DFT results

## PtCd5 [Cmmm], on the lattice of PtAu5
GGA-PBEsol results
remark: without LO-TO splitting
top zone-centre optical mode: 197 cm⁻¹

## cubic antiperovskite Ca₃GeO, -0.75% uniaxial strain along [001]
GGA-PBEsol results
remark: without LO-TO splitting
top zone-centre optical mode: 361 cm⁻¹

## NaAu₂AlF₆ [R3̄]
GGA-PBEsol results
remark: without LO-TO splitting
top zone-centre optical mode: 534 cm⁻¹

## Cr₃MnSn₂ [P4mm]
GGA-PBEsol results
remark: without LO-TO splitting
top zone-centre optical mode: 314 cm⁻¹

## Sr2YAuO6 [Fm-3m]
MACE-MPA-0 (machine-learned potential) results
remark: without LO-TO splitting
top zone-centre optical mode: 724 cm⁻¹

## CSe₂ [Cmce], at 3 GPa
PET-OMAD-S+D3(BJ) (machine-learned potential) results
remark: doubtful: it relaxed to a cell whose proportions differ from the given one's by over 8%; without LO-TO splitting
top zone-centre optical mode: 1263 cm⁻¹

## MgLaNi₂P₂ [P3̄m1]
PET-OMat-S (machine-learned potential) results
remark: without LO-TO splitting
top zone-centre optical mode: 311 cm⁻¹

## B₃AlP₃As [Amm2], at 1.5 GPa
GGA-PBEsol results
remark: without LO-TO splitting
top zone-centre optical mode: 697 cm⁻¹

## WGe₂ [I4/mmm], -1% uniaxial strain along [110]
PET-MAD-S 1.6 (machine-learned potential) results
remark: without LO-TO splitting
top zone-centre optical mode: 265 cm⁻¹

## Ta₂Sn [P6₃/mmc], on the lattice of Ta2Al
PET-OMat-S (machine-learned potential) results
remark: without LO-TO splitting
top zone-centre optical mode: 245 cm⁻¹

## NaIn₂I₃ [Immm]
GGA-PBEsol results
remark: without LO-TO splitting
top zone-centre optical mode: 129 cm⁻¹

## Pb₂Cd₂S₃Te [Pm]
GGA-PBEsol results
remark: without LO-TO splitting
top zone-centre optical mode: 290 cm⁻¹

## CsAgTe [P4/nmm]
PET-OMAD-S (machine-learned potential) results
remark: without LO-TO splitting
top zone-centre optical mode: 114 cm⁻¹

## NiAs-type SnCu, +1.5% shear strain between [0001] and [11-20]
r²SCAN results
remark: without LO-TO splitting
top zone-centre optical mode: 230 cm⁻¹

## zinc-blende BP [F-43m], -2.4% uniaxial strain along [001], other dimensions held
r²SCAN results
remark: without LO-TO splitting
top zone-centre optical mode: 839 cm⁻¹
expt.: unstrained BP (zinc blende, F-43m): highest zone-centre phonon = 794 cm⁻¹ (300 K, Raman scattering)

## HgSc2SeTe3 [P1]
HSE results
remark: without LO-TO splitting
top zone-centre optical mode: 277 cm⁻¹

## KNaCd₂Bi₂ [P4mm], on the lattice of KNaMg2Bi2
PET-MAD-S 1.6 (machine-learned potential) results
remark: without LO-TO splitting
top zone-centre optical mode: 132 cm⁻¹

## LaAg2GeSi [I4mm], +2.4% biaxial strain in the (001) plane
HISS results
remark: without LO-TO splitting
top zone-centre optical mode: 367 cm⁻¹

## B₃PSb₂ [P3m1]
PET-OMat-S (machine-learned potential) results
remark: without LO-TO splitting
top zone-centre optical mode: 740 cm⁻¹

## Cs₂K₂ZnBi₂ [R3̄m]
GGA-PBEsol results
remark: without LO-TO splitting
top zone-centre optical mode: 247 cm⁻¹

## CaTi₂Ir₂ [I4/mmm], at 7.5 GPa
GGA-PBEsol results
remark: without LO-TO splitting
top zone-centre optical mode: 328 cm⁻¹

## MgHfZn₆ [P4/mmm]
PET-OMat-S (machine-learned potential) results
remark: without LO-TO splitting
top zone-centre optical mode: 245 cm⁻¹

## HfSi₃C₄ [Amm2]
PET-OMAD-S (machine-learned potential) results
remark: without LO-TO splitting
top zone-centre optical mode: 842 cm⁻¹

## CuAgHgSnS₄ [I4̄], +2.25% biaxial strain in the (001) plane
r²SCAN results
remark: without LO-TO splitting
top zone-centre optical mode: 325 cm⁻¹

## InSbGeTe4 [R3m], +2% biaxial strain in the (0001) plane
rVV10 results
remark: without LO-TO splitting
top zone-centre optical mode: 150 cm⁻¹

## ScGaAl₂N₄ [P3m1], +1% uniaxial strain along [0001]
GGA-PBEsol results
remark: without LO-TO splitting
top zone-centre optical mode: 754 cm⁻¹

## InYAl4 [P-3m1]
GGA-PBEsol results
remark: without LO-TO splitting
top zone-centre optical mode: 385 cm⁻¹

## KLa2NbO6 [C2/m], -2% biaxial strain in the (001) plane
GGA-PBEsol results
remark: without LO-TO splitting
top zone-centre optical mode: 787 cm⁻¹

## Hg2ZnSeTe2 [Imm2], -3.6% uniaxial strain along [100]
SOGGA11 results
remark: without LO-TO splitting
top zone-centre optical mode: 176 cm⁻¹

## SrTeF6 [Fm-3m]
r²SCAN results
remark: without LO-TO splitting
top zone-centre optical mode: 568 cm⁻¹

## MgCdZnSe₃ [Imm2]
PET-MAD-S 1.6 (machine-learned potential) results
remark: without LO-TO splitting
top zone-centre optical mode: 314 cm⁻¹

## Rb₂InBiI₆ [R3]
optB88-vdW results
remark: without LO-TO splitting
top zone-centre optical mode: 105 cm⁻¹